At the rev-vdW-DF2 level, KPtScTe4 in P3m1 shows a net spin moment of 0.00 Bohr magnetons per atom.
According to HSE06 hybrid DFT, Lu(H<sub>2</sub>PO<sub>2</sub>)<sub>3</sub> in R-3 has a calculated E<sub>g</sub>^dir of 7.50 eV.
According to r2SCAN meta-GGA, CuAu-ordered CuInS<sub>2</sub> in P-4m2 has a heat of formation of -0.64 eV atom⁻¹. Measurements on CuInS2 (I-42d) find a formation enthalpy of -222 kJ/mol (give or take 0.034, from 902 to 1,110 K, by Knudsen-cell mass spectrometry).
At the r²SCAN+D4 level, Ga<sub>2</sub>Se<sub>5</sub> in P2<sub>1</sub> shows a crystal density of 4.57 g/cc.
According to r2SCAN meta-GGA, V<sub>4</sub>MoO<sub>13</sub> in Pm has a net spin moment of 0.00 Bohr magnetons per atom.
According to G0W0 with spin-orbit coupling, AgScS2 in Fd-3m has a calculated bandgap energy of 2.66 eV.
At the r²SCAN+D4 level, LuBi<sub>2</sub>ScO<sub>6</sub> in R3 shows a cell volume per atom of 14.3 Å^3/atom.
According to r2SCAN meta-GGA, Mg<sub>6</sub>Hg<sub>4</sub>Cd in Ibam has a crystal density of 7.46 g/cc, an energy relative to the most stable decomposition products of 37 meV atom⁻¹, an E<sub>coh</sub> of 1.37 eV atom⁻¹ and a density of states at the Fermi level of 0.33 per eV per atom.
At the r2SCAN meta-GGA level, Ag2Sn in Cmcm shows a net spin moment of 0.00 Bohr magnetons per atom.
At the HSE06 hybrid DFT level, ordered NaIn<sub>0.5</sub>Al<sub>0.5</sub>S<sub>2</sub> in I-4 shows a calculated bandgap energy of 3.78 eV.
At the DFT (PBEsol) level, Hg4Pd2PrTl3 in I-4m2 shows a PBEsol orientation-averaged coefficient of linear thermal expansion α at 300 K in the full quasiharmonic approximation of 22.0 ppm/°C and an absolute ratio of negative- to positive-Grüneisen mode contributions to thermal expansion at 300 K (PBEsol) of 1 %.
According to isotropic Eliashberg theory in r²SCAN, Mg2IrH6 in Fm-3m has an isotropic Eliashberg T<sub>c</sub> of 126 K.
According to r²SCAN+rVV10, SbF3 in C2221 has a crystal density of 4.50 g/cc, an energy relative to the most stable decomposition products of 23 meV atom⁻¹ and an E<sub>coh</sub> of 3.85 eV atom⁻¹. In experiments on SbF3 (Ama2), the cohesive energy is 352 kcal/mol (298 K). In experiments on SbF3 (orthorhombic, Ama2), the density is 4.379 g/cm³ (294 K).
According to r2SCAN meta-GGA, BaCu2 in P6/mmm has a cell volume per atom of 24.5 Å^3/atom.
At the r2SCAN meta-GGA level, Bi2HgSn2F4 in P-3m1 shows a net spin moment of 0.00 Bohr magnetons per atom.
At the r²SCAN+rVV10 level, NaAlSe<sub>2</sub> in Fdd2 shows a static relative permittivity of 8.5.